crystal  symmetry  case  functional  calculated smallest direct gap [eV]  experimental value
mercury(I) fluoride (HgF)  I4/mmm, tetragonal  -  HSE06  3.473  -
InPS₄  I4̄, tetragonal  -0.75% biaxial strain in the (100) plane  HSE06@PBE  3.522  unstrained InPS4 (I-4): band gap = 3.44 eV
Zr3Si3N8  R3  -  r2SCAN+rVV10  2.894  -
Cd2SeTe  P-4m2  -  revPBE  0.475  -